DFT results

Crystal, Symmetry, System, Method, Result, experiment
Ta2O5, "Cmmm, orthorhombic", -, PBE, a 3.866 Å; lattice constant b 13.14 Å; c lattice constant 3.886 Å; calculated density 7.434 g/cm3; nearest-neighbor distance averaged over all atoms 1.947 Å; minimum atomic pair distance r_min 1.912 Å, Ta2O5 (phase not stated): density = 8.2 g/cm³ (given as specific gravity)
In3GaSe3S, "P3m1, trigonal", "Pb-for-In substitution (site 1 of 3), at a (0001) biaxial strain of +3% (ordered structure's axes), site fraction 1/12", PBE+D3(BJ), a 4.036 Å; c lattice constant 16.23 Å; mean dopant–neighbour distance over the 4 closest atoms 2.859 Å; change in average atomic volume 0.856 %, -
HfSnO4, "I4_1/amd, tetragonal", "vanadium-for-Hf substitution, on 1 of 4 sublattice sites", PBE, a 6.769 Å; c lattice constant 6.840 Å; mean dopant–neighbour distance over the 8 closest atoms 2.204 Å; change in average atomic volume -2.342 %, -
4H-Ag, -, -, PBEsol, a 2.870 Å; c lattice constant 9.365 Å; calculated density 10.72 g/cm3; nearest-neighbor distance averaged over all atoms 2.868 Å; minimum atomic pair distance r_min 2.868 Å, "a = 2.886, c = 10 Å (diffraction); Ag (Fm-3m): density = 10.5 g/cm³ (bulk)"
WMo2Si6, C222, "Ga substituting for Si (next to 4 Mo, 5 Si and 1 W), 1 in 24", r²SCAN, a 4.602 Å; lattice constant b 7.970 Å; c lattice constant 6.567 Å; mean dopant–neighbour distance over the 10 closest atoms 2.639 Å; change in average atomic volume 0.520 %, -
beta-Si3N4, P63/m, "Bi substituting for Si, 1 in 12", PBEsol, a 7.763 Å; c lattice constant 2.978 Å; mean dopant–neighbour distance over the 4 closest atoms 2.116 Å; change in average atomic volume 5.794 %, -
HgZnTe2, "R3m, rhombohedral", -, r²SCAN, a 4.479 Å; c lattice constant 22.04 Å; calculated density 6.780 g/cm3; nearest-neighbor distance averaged over all atoms 2.700 Å; minimum atomic pair distance r_min 2.643 Å, -
NbWS2Se2, "P-6m2, hexagonal", "Sb-for-S substitution, Sb doping level: 25%", r2SCAN+D3(BJ), a 3.292 Å; c lattice constant 13.10 Å; mean dopant–neighbour distance over the 3 closest atoms 3.000 Å; change in average atomic volume 3.062 %, -
cubic KTaO3, -, "N-for-O substitution, N doping level: 16.7%", r²SCAN, a 4.020 Å; mean dopant–neighbour distance over the 2 closest atoms 2.053 Å; change in average atomic volume 2.263 %, -
pyrite-type PtSb2, -, -, r²SCAN, a 6.502 Å, a = 6.44 Å
K2Pb7, P-3m1, -, PBE, a 6.949 Å; c lattice constant 7.849 Å; calculated density 7.732 g/cm3; nearest-neighbor distance averaged over all atoms 3.426 Å; average nearest-neighbor distance around K (CN = 18) 4.178 Å, -
La2PbSnO6, "R-3, rhombohedral", -, PBE, a 6.223 Å; c lattice constant 14.83 Å, -
WMoO6, "Pc, monoclinic", -, PBE, a 7.422 Å; lattice constant b 5.533 Å; c lattice constant 5.583 Å; lattice parameter β (conventional cell) 90.25 degrees, -
Hf3Zr2C5, "C2/m, monoclinic", -, PBE, a 5.723 Å; lattice constant b 3.305 Å; c lattice constant 13.63 Å, -
HgCd3S2Se2, P3m1, "Ga substituting for Cd (next to 4 Se), 1 in 12", PBEsol, a 4.225 Å; c lattice constant 13.77 Å; mean dopant–neighbour distance over the 4 closest atoms 2.479 Å; change in average atomic volume -0.316 %, -
GdAgS2, R3m, -, PBE, a 4.422 Å; c lattice constant 19.11 Å; calculated density 5.069 g/cm3; nearest-neighbor distance averaged over all atoms 2.581 Å; minimum atomic pair distance r_min 2.544 Å, -
Mg2CdZnTe4, "P3m1, trigonal", "In-for-Zn substitution, on 1 of 4 sublattice sites", PBEsol, a 4.544 Å; c lattice constant 14.75 Å; mean dopant–neighbour distance over the 4 closest atoms 2.931 Å; change in average atomic volume 2.289 %, -
Ag2Li4BiSb, "P4/nmm, tetragonal", -, PBEsol, a 4.333 Å; c lattice constant 15.11 Å, -
TaNbN2, "P-6m2, hexagonal", -, PBEsol, a 2.952 Å; c lattice constant 5.536 Å; calculated density 12.00 g/cm3; nearest-neighbor distance averaged over all atoms 2.194 Å; minimum atomic pair distance r_min 2.192 Å, -
Ta3NbO10, "Amm2, orthorhombic", -, PBEsol, a 7.143 Å; lattice constant b 7.133 Å; c lattice constant 9.474 Å, -
HfS2, -, 2D form, PBE, a 3.644 Å; lattice constant b 6.308 Å; nearest-neighbor distance averaged over all atoms 2.551 Å; distance between the outermost atomic planes 2.889 Å; average nearest-neighbor distance around S (CN = 3) 2.552 Å, -
Ta2AsP, "Imm2, orthorhombic", -, PBEsol, a 3.350 Å; lattice constant b 3.391 Å; c lattice constant 11.45 Å; calculated density 11.94 g/cm3; nearest-neighbor distance averaged over all atoms 2.537 Å; minimum atomic pair distance r_min 2.508 Å, -
Ge2SiN4, R3m, -, PBEsol, a 5.710 Å; c lattice constant 13.97 Å, -
CuCrO2, "C2/m, monoclinic", -, PBEsol, a 4.931 Å; lattice constant b 2.959 Å; c lattice constant 5.962 Å, -
Mg5ZnO6, "C2/m, monoclinic", "Cu-for-Mg substitution (site 2 of 3), Cu doping level: 20%", r²SCAN, a 15.36 Å; lattice constant b 3.005 Å; c lattice constant 5.127 Å; mean dopant–neighbour distance over the 6 closest atoms 2.133 Å; change in average atomic volume 0.633 %, -
nickeline (NiAs), "P6_3/mmc, hexagonal", -, PBE, a 3.658 Å; c lattice constant 5.041 Å; calculated density 7.598 g/cm3; nearest-neighbor distance averaged over all atoms 2.459 Å; minimum atomic pair distance r_min 2.459 Å, "a = 3.602, c = 5.009 Å (nickeline), density = 7.78 g/cm³"
ZnSnN2, "R3m, rhombohedral", "Ga-for-Zn substitution, on 1 of 7 sublattice sites", PBEsol, a 3.392 Å; c lattice constant 16.35 Å; mean dopant–neighbour distance over the 4 closest atoms 1.974 Å; change in average atomic volume 0.327 %, -
ZrTiC2, "Pmmn, orthorhombic", -, PBEsol, a 3.174 Å; lattice constant b 4.513 Å; c lattice constant 6.340 Å; calculated density 5.966 g/cm3; nearest-neighbor distance averaged over all atoms 2.201 Å; minimum atomic pair distance r_min 2.170 Å, -
Ca3CO, "Pm-3m, cubic", -, PBE, a 4.528 Å; calculated density 2.651 g/cm3; nearest-neighbor distance averaged over all atoms 2.452 Å; average nearest-neighbor distance around C (CN = 12) 3.202 Å, -
CoNiB2, "Amm2, orthorhombic", -, PBEsol, a 2.975 Å; lattice constant b 2.873 Å; c lattice constant 7.213 Å; calculated density 7.501 g/cm3; nearest-neighbor distance averaged over all atoms 1.932 Å; minimum atomic pair distance r_min 1.806 Å, -
TeSe5, "P1, triclinic", -, PBE, a 4.516 Å; lattice constant b 6.830 Å; c lattice constant 6.846 Å, -
InAs, -, "Al-for-In substitution, on 1 of 16 sublattice sites", PBEsol, a 6.061 Å; mean dopant–neighbour distance over the 4 closest atoms 2.484 Å; change in average atomic volume -1.325 %, -